DFT-PBEsol predicts that BaZrAl4Ge4 (P2/m) has an electronic density of states near the Fermi level (within about 0.4 eV) of 0.382 states/eV per atom.

DFT-PBE predicts that neutral V_Sn in Sn2Li5 (R-3m) (supercell of 28 atoms) has an electronic density of states near the Fermi level (within about 0.4 eV) of 0.247 states/eV per atom.

DFT (LDA) gives neutral V_Zr in ZrN (P63/mmc) (supercell of 36 atoms) an electronic density of states near the Fermi level (within about 0.4 eV) of 0.283 states/eV per atom.

r²SCAN+SOC gives NbTaN2 (Imm2) an electronic density of states near the Fermi level (within about 0.4 eV) of 0.062 states/eV per atom.

DFT (LDA) predicts that MnCaSi (P4/nmm) has an electronic density of states near the Fermi level (within about 0.4 eV) of 0.779 states/eV per atom, a near-E_F spin polarization of -12.33 % and a highest spin magnetic moment among all atomic sites of 1.776 μ_B. In the lab, MnCaSi (P4/nmm) shows an ordered moment of 2.84 μB (powder, for Mn, neutron diffraction).

DFT (LDA) gives Nb_Ta (4-fold site) in α-Ta5Si3 (doped with 5% niobium) an electronic density of states near the Fermi level (within about 0.4 eV) of 0.360 states/eV per atom.

DFT-PBEsol gives TiTaAl6 (P4/mmm) an electronic density of states near the Fermi level (within about 0.4 eV) of 0.305 states/eV per atom.

revTPSS gives Al6Ni3Co2Ir (Fmmm) an electronic density of states near the Fermi level (within about 0.4 eV) of 0.435 states/eV per atom, a near-E_F spin polarization of -9.09 % and a highest spin magnetic moment among all atomic sites of 0.753 μ_B.

DFT-r2SCAN gives Al8MoTi3 (Amm2) an electronic density of states near the Fermi level (within about 0.4 eV) of 0.489 states/eV per atom.

DFT-PBEsol gives As substituting for P in BaIr2P2 (I4/mmm) (10% As) an electronic density of states near the Fermi level (within about 0.4 eV) of 0.459 states/eV per atom.

DFT-r2SCAN predicts that L1₁-ordered CuPt has an electronic density of states near the Fermi level (within about 0.4 eV) of 0.474 states/eV per atom.

DFT-PBEsol gives Cd_Ga (site 2 of 4) in Ga4N3P (P3m1) (substitution level 1/16) an electronic density of states near the Fermi level (within about 0.4 eV) of 0.056 states/eV per atom.

BLYP predicts that a neutral As vacancy (next to 1 Al and 3 Ga) in GaAlNAs (P3m1) (32-atom cell) (remark: doubtful) has an electronic density of states near the Fermi level (within about 0.4 eV) of 0.219 states/eV per atom.

DFT-PBE gives Bi_Hf in TiHfBN (R3m) (substitution level 1/7) an electronic density of states near the Fermi level (within about 0.4 eV) of 0.319 states/eV per atom.

DFT-PBEsol predicts that TiMoSi2 (Pmm2) has an electronic density of states near the Fermi level (within about 0.4 eV) of 0.458 states/eV per atom.

AM05 predicts that C substituting for B (site 2 of 3) in ThTiB4 (Cmmm) (12.5% C) has an electronic density of states near the Fermi level (within about 0.4 eV) of 0.280 states/eV per atom.

revTPSS gives Si2CGe (P63mc) an electronic density of states near the Fermi level (within about 0.4 eV) of 0.195 states/eV per atom.

r²SCAN+D3(BJ)-ATM gives Hg_In (next to 3 Ag, 4 Au and 5 Pd) in In3Ag2Au3Pd4 (Imm2) (doped with 16.7% mercury) an electronic density of states near the Fermi level (within about 0.4 eV) of 0.312 states/eV per atom.

DFT-PBE predicts that Ru3Ta (Pm-3m) has an electronic density of states near the Fermi level (within about 0.4 eV) of 1.068 states/eV per atom.

WC gives C_B in LaB6 (Pm-3m) (substitution level 1/24) an electronic density of states near the Fermi level (within about 0.4 eV) of 0.136 states/eV per atom.

DFT-r2SCAN gives MoTi3CN (C2) an electronic density of states near the Fermi level (within about 0.4 eV) of 0.483 states/eV per atom.

r²SCAN+D3(BJ) predicts that Sb substituting for Bi in CsBi2 (Fd-3m) (25% Sb) (remark: doubtful) has an electronic density of states near the Fermi level (within about 0.4 eV) of 0.558 states/eV per atom.

SCAN gives neutral V_Ti (site 2 of 4) in Ti7HfSi8 (Fmmm) (supercell of 32 atoms) an electronic density of states near the Fermi level (within about 0.4 eV) of 0.546 states/eV per atom.

DFT-PBEsol predicts that a neutral Si vacancy (site 2 of 2) in MoSiC2 (P3m1) (32-atom cell) has an electronic density of states near the Fermi level (within about 0.4 eV) of 0.432 states/eV per atom.